First-principles data

## beta-moly disilicide, +3.6% isotropic strain within the (0001) plane
DFT (PBE) results
remark: doubtful: the gap is so narrow that the bands may be crossed or inverted
computed band gap: 0.11 eV

## ordered Ga0.5Al0.5Sb (#115)
DFT (LDA) results
formation enthalpy: -0.15 eV atom⁻¹

## ZrScH4 (#166), at the lattice parameters of ScTiH4
DFT (PBEsol) results
average nearest-neighbor distance ⟨dNN⟩: 1.955 Å
mean Zr-site bond distance (CN = 8): 1.975 Å

## W2Nb2S3Se5 (#156)
DFT (r2SCAN) results
remark: doubtful: it includes the strain energy of another functional's geometry
formation enthalpy: -0.85 eV atom⁻¹

## Cd2AsCl (P3m1)
DFT (PBEsol) results
volume: 28.5 Å3/atom

## AgBaAs (#194), +3% isotropic strain within the (10-10) plane
DFT (PBEsol) results
strain energy per atom: 14.16 meV per atom
⟨σ∥⟩ (tension positive): 2.681 GPa

## Ge2Sc2Te5 (#164)
DFT (LDA) results
orientationally averaged effective hole mass (harmonic average): 0.778 m_0
isotropic shear modulus μ (Hill approximation): 24.97 GPa
polycrystalline Young's modulus (Hill): 62.17 GPa
second-order elastic constant C11: 88.90 GPa
second-order elastic constant C12: 22.10 GPa

## CdPbTe2 (#166)
DFT (PBEsol) results
compression modulus: 50 GPa

## CsCl-type LuMg
DFT (PBEsol) results
crystallographic density Dx: 6.644 g/cm3
average nearest-neighbor distance ⟨dNN⟩: 3.186 Å
cell parameter a: 3.679 Å
mean Lu-site bond distance (CN = 8): 3.186 Å
observed: a = 3.7 Å (diffraction)

## TiCa3CAs2 (#187), under 1 GPa
DFT (PBE) results
remark: not the ground state
cell parameter a: 3.782 Å
lattice constant c: 12.90 Å
crystallographic density Dx: 3.429 g/cm3
average nearest-neighbor distance ⟨dNN⟩: 2.614 Å
shortest Ca–neighbor distance in the first coordination shell: 2.648 Å
maximum first-shell bond length around calcium: 2.949 Å

## lithium iron(III) diphosphate (#4), AFM stacking of FM (001) layers
hybrid DFT (HSE06) results
computed lowest direct bandgap: 3.777 eV
largest atomic spin magnetic moment: 4.300 μB
observed: LiFeP2O7 (P21): optical gap 2.58 eV (single crystal, absorption edge in optical transmission), ordered moment 4.6 μB (for Fe, at 1.5 K)

## SnOS (#198)
DFT (PBE) results
compression modulus: 93 GPa

## elpasolite caesium lithium yttrium chloride (#225), under 3 GPa
DFT (PBE) results
minimum optical phonon frequency ω_min at the Γ point (imaginary modes negative): 49.73 cm⁻¹
average ε∞: 3.104

## Sn5ZnSSe5 (Pm)
DFT (PBE) results
mean Sn-site bond distance (CN = 4): 2.956 Å

## rhodplumsite (Pb2Rh3S2)
SevenNet-0 (machine-learned potential) results
formation enthalpy: -0.38 eV atom⁻¹

## HfTiNb2N4 (P2/m), -0.75% biaxial strain in the (001) plane
DFT (PBEsol) results
volume: 10.4 Å3/atom